First-principles data

| formula | symmetry | system | experiment | theory | remark | result |
|---|---|---|---|---|---|---|
| Zr32O9N27 | P3m1, #156 | - | - | r2SCAN | - | volume per atom 12.3 Å³/atom |
| LiNbO3-type SnMgO3 | - | - | - | r2SCAN+rVV10 | - | crystallographic density Dx 5.75 g/cm³; energy relative to the most stable decomposition products 0 meV per atom; E_coh 5.15 eV atom⁻¹ |
| SnZnBrF3 | R3m, #160 | - | - | optB86b-vdW | - | net magnetization 0.00 μ_B/atom |
| As15Te2S16Br15 (10-1) surface | P1, #1 | - | - | r2SCAN+rVV10 | may be polar | surface energy per unit area 0.23 J/m2 |
| ZrSn2 | Fddd | (011) surface | - | r2SCAN | - | surface energy per unit area 0.79 J/m2 |
| LuTe3 | P21/m | - | - | r2SCAN+D4 | - | ΔHf -0.85 eV atom⁻¹ |
| Be2Zn2MgTe5 | I-4m2, #119 | - | - | r2SCAN | - | bulk modulus K 50 GPa |
| Ag2HgSnTe2Se2 | C2 | - | - | r2SCAN+rVV10 | - | net magnetization 0.00 μ_B/atom |
| ZnSnN2 | P31m | (10-10) surface | - | r2SCAN+rVV10 | - | IP 4.88 eV |
| Ti3Na2O7 (100) surface | P2_1/m, #11 | - | - | r2SCAN | - | surface energy per unit area 0.63 J/m2 |
| Co5Hf (100) surface | F-43m, #216 | - | - | r2SCAN | - | E_vac − EF 4.48 eV |
| CaSn3F12 | P1 | - | - | r2SCAN | - | energy of the self-trapped hole level above the valence band maximum 2.93 eV; hole self-trapping energy 1.45 eV |
| Pd4LaBaGeSi3 (001) surface | P4/mmm, #123 | another cut | - | r2SCAN | - | surface energy per unit area 0.87 J/m2 |
| TiSiP2TeO12 | P-1 | - | - | r2SCAN+U+rVV10 | - | crystallographic density Dx 3.47 g/cm³; energy relative to the most stable decomposition products 62 meV per atom |
| Pt10As3Te17 | P-1, #2 | - | - | r2SCAN | - | ΔHf -0.41 eV atom⁻¹ |
| V5Rb3O14 | P31m, #157 | - | volume = 15.78 Å³/atom (293 K, diffraction) | r2SCAN | - | volume per atom 15.8 Å³/atom |